Simulation summary

NaAgTe [P4/nmm] was studied in r2SCAN+D3(BJ), where its calculated band gap equals 0.93 eV.

CsScSe2 [R-3m] (on the lattice of CsScS2) was studied in vdW-DF, where its calculated band gap equals 1.30 eV.

Within r2SCAN, ZrTi3N2S2 [P3m1] is found to have a calculated band gap of 0.00 eV.

Measurements on unstrained BP (F-43m) find a band gap of 2.1 eV. Within B1WC, zinc blende boron phosphide (-1% strain applied along the [110] axis) is found to have a calculated band gap of 1.96 eV.

Hf2ZrS2Se4 [C2/m] ((001) biaxial strain, ε = -3%) was studied in r2SCAN+D3(BJ), where its calculated band gap equals 0.52 eV.

Within MS2, ScRhZn2 [I4/mmm] (cell parameters taken from ScRhCu2) is found to have a calculated band gap of 0.00 eV.

Within HSE06, Cd2Zn2Se3Te [Pm] (shear strain of +2.25% between the [001] and [010] directions) is found to have a calculated band gap of 1.63 eV.

Measurements on unstrained CaMoO4 (I41/a) find a band gap of 4.76 eV (single crystal, optical absorption edge). Within r2SCAN+rVV10, powellite (calcium molybdate) (-1% strain applied along the [001] axis) is found to have a calculated band gap of 3.74 eV.